DFT (r2SCAN) predicts that TaNb2Au6Pb3 (Cmmm) has a volume of 20.4 Å³ per atom.
HISS gives Mn4 Ni1 Pd3 (P4/mmm) a volume of 15.1 Å³ per atom.
DFT (r2SCAN) gives Cu1 Ga1 Hf2 (Fm-3m) a volume of 17.3 Å³ per atom.
WC gives Ca1 F6 Te1 (Fm-3m) a volume of 20.5 Å³ per atom.
DFT-PBEsol predicts that In1 Mg1 Zr2 (Fmmm) has a volume of 21.1 Å³ per atom.
r²SCAN+D3(BJ)-ATM predicts that Ge2 O8 Ta1 Y1 (I-4) has a volume of 10.5 Å³ per atom.
OFR2 gives Hf1 Mn1 Pt1 Rh1 (F-43m) a volume of 15.8 Å³ per atom.
DFT (r2SCAN) gives Mo4 Nb1 Ru1 (Cmmm) a volume of 15.7 Å³ per atom.
AM05 predicts that BaAg2HfSe4 (I222) has a volume of 27.5 Å³ per atom.
DFT (r2SCAN) predicts that Ag1 Al1 S1 Te1 (Cc) has a volume of 25.6 Å³ per atom.
DFT-PBEsol predicts that luzonite-type InGa3N4 has a volume of 12.3 Å³ per atom.
DFT-PBEsol predicts that Ca2 Ge1 Si1 Zn2 (P-6m2) has a volume of 20.7 Å³ per atom.
SCAN gives NiAs-type AlAs (P63/mmc) (+1.2% biaxial strain in the (0001) plane) a volume of 18.4 Å³ per atom. Experimentally, unstrained AlAs (F-43m) has a volume of 22.67 Å³/atom (diffraction).
DFT-PBEsol predicts that Al1 Mo5 (Cmmm) has a volume of 15.2 Å³ per atom.
DFT-PBEsol predicts that GaAlNP (Pmc21) has a volume of 15.0 Å³ per atom.
DFT (r2SCAN) predicts that Ag1 Ca2 Zn3 (R-3m) has a volume of 20.1 Å³ per atom.